Simulation summary

Q: What does r²SCAN give for orthorhombic BaCaAg4Ge2S8 (P222, #16)?
A: The calculated VBM–CBM gap is 0.84 eV.

Task: estimate the optB88-vdW result for C10H6O6 (C2/c).
Answer: calculated VBM–CBM gap 2.34 eV

Q: What does r²SCAN give for HfTiIr4Zn2 (I-4m2) (+1.6% biaxial strain in the (001) plane)?
A: The calculated VBM–CBM gap is 0.00 eV.

Task: estimate the optB86b-vdW result for Cu2CdSnSe4 (I-4) (on the lattice of Cu2ZnSnSe4).
Answer: calculated VBM–CBM gap 0.00 eV
In the lab, unstrained Cu2CdSnSe4 (I-42m) shows a band gap of 0.89 eV.

Task: estimate the HSE06 result for orthorhombic Ir2Rh4Al3Ga3 (Pmmm, #47) (uniaxial strain ε = +1.6% along [100]).
Answer: calculated VBM–CBM gap 0.00 eV

Task: estimate the HSE06 result for trigonal Sn4Cd2STe5 (P3m1, #156) (lattice fixed to that of Sn4Ge2STe5).
Answer: calculated VBM–CBM gap 0.00 eV

Task: estimate the HSE06 result for tetragonal CrRh2Ge (I4/mmm, #139).
Answer: calculated VBM–CBM gap 0.00 eV

Task: estimate the HSE06 result for rhombohedral ScZn3AlO6 (R3m, #160) ((11-20) in-plane biaxial strain of -1.5%).
Answer: calculated VBM–CBM gap 3.89 eV

Task: estimate the r²SCAN result for AlB2N2P (P3m1) (on the lattice of GaB2N2P).
Answer: calculated VBM–CBM gap 0.68 eV

Task: estimate the HSE06 result for orthorhombic In6AlGaP8 (Amm2, #38).
Answer: calculated VBM–CBM gap 1.81 eV

Task: estimate the vdW-DF2 result for trigonal Ga3Al5N7As (P3m1, #156).
Answer: calculated VBM–CBM gap 0.00 eV

Q: What does DSH give for FeNb2S6 (Cm) (+0.8% uniaxial strain along [010])?
A: The calculated VBM–CBM gap is 1.78 eV.

Q: What does r²SCAN give for rhombohedral MgHg4S2Se3 (R3m, #160)?
A: The calculated VBM–CBM gap is 0.00 eV.

Q: What does HSE06 give for Rb2Na3Br5 (C2/m) (-1% uniaxial strain along [001])?
A: The calculated VBM–CBM gap is 5.15 eV.

Q: What does HSE06 give for Sr2RuFeO6 (C2/m) (-1% uniaxial strain along [100])?
A: The calculated VBM–CBM gap is 1.46 eV.

Task: estimate the r2SCAN+D3(BJ) result for monoclinic AuPTe2 (Pm, #6).
Answer: calculated VBM–CBM gap 0.00 eV

Q: What does HSE06 give for trigonal Al6P3AsSb2 (P3m1, #156) (lattice fixed to that of Ga6P3AsSb2)?
A: The calculated VBM–CBM gap is 0.88 eV.

Q: What does HSE06 give for orthorhombic Hg2MgZnSe4 (Aem2, #39)?
A: The calculated VBM–CBM gap is 1.17 eV.

Q: What does HSE12 give for orthorhombic Hg5BeSe5Te (Pmm2, #25)?
A: The calculated VBM–CBM gap is 0.38 eV.

Task: estimate the GW (G0W0 from HSE06) result for Ba2ZnO3 (Immm).
Answer: calculated VBM–CBM gap 2.33 eV

Q: What does HSEsol give for Al2InGa5As7Sb (Pm) (-0.5% uniaxial strain along [001])?
A: The calculated VBM–CBM gap is 0.37 eV.

Task: estimate the SCAN result for hexagonal Hf3Rh2PtAl3 (P-62m, #189).
Answer: calculated VBM–CBM gap 0.00 eV

Q: What does TM give for orthorhombic Sc3HfN4 (Cmmm, #65)?
A: The calculated VBM–CBM gap is 0.00 eV.

Q: What does rev-vdW-DF2 give for rhombohedral CaPS3 (R-3, #148)?
A: The calculated VBM–CBM gap is 2.67 eV.